Calculated properties

DFT (PBEsol) run on ZrMoN2 (P-6m2) finished: electronic DOS in a window of about ±0.2 eV centered on the Fermi energy = 0.576 states/eV per atom, Fermi velocity averaged over the Fermi surface = 2.609 10⁵ m/s
DFT (PBEsol) run on CsI (Fm-3m) finished: orientationally averaged effective hole mass (harmonic average) = 1.129 m0
MACE-MPA-0 (machine-learned potential) run on EuCaMn4P4 (P2/m) finished: bulk modulus = 71 GPa
PET-MAD-S 1.6 (machine-learned potential) run on Li4NaF5 (R-3m) finished: Voigt–Reuss–Hill shear modulus = 43.99 GPa, isotropic Young's modulus in the Voigt–Reuss–Hill (VRH) scheme = 108.0 GPa, second-order elastic constant C11 = 123.1 GPa, second-order elastic constant C12 = 40.89 GPa, second-order elastic constant C13 = 31.37 GPa, second-order elastic constant C33 = 140.9 GPa
GFN1-xTB (tight binding) run on beta-SiC finished: theoretical minimum direct energy gap = 3.830 eV [experiment: smallest direct gap 6.0 eV (3C, 298 K)]
DFT (PBEsol) run on YSc2Al3N6 (Amm2) finished: orientationally averaged effective hole mass (harmonic average) = 0.471 m0
DFT (PBEsol) run on MgMn6Sn6 (P6/mmm), -1.5% biaxial strain in the (0001) plane finished: average volume per atom = 16.5 Å3/atom
DFT (PBE) run on Nb3W4Mo (Cmm2), -2% biaxial strain in the (001) plane finished: average volume per atom = 16.4 Å3/atom
r2SCAN meta-GGA run on ferroelectric LiNbO3 (R3c), started as Cc finished: E_f = -2.80 eV atom⁻¹ [experiment: formation enthalpy -1342 kJ/mol (rhombohedral, powder, 298 K, oxide melt solution calorimetry with thermochemical cycle)]
HSE06@PBE run on SnF2 (Fm-3m) finished: theoretical band gap = 4.47 eV
DFT (PBEsol) run on MgMn (Pm-3m), on the lattice of LiMg finished: average nearest-neighbor distance ⟨d_NN⟩ = 2.958 Å, avg. NN distance at the Mn site (8 neighbors) = 2.958 Å
DFT (PBEsol) run on hexagonal GeO2 (remark: without LO-TO splitting) finished: highest-frequency Γ mode without LO–TO splitting = 902 cm⁻¹ [experiment: highest zone-centre phonon 960 cm⁻¹ (Raman)]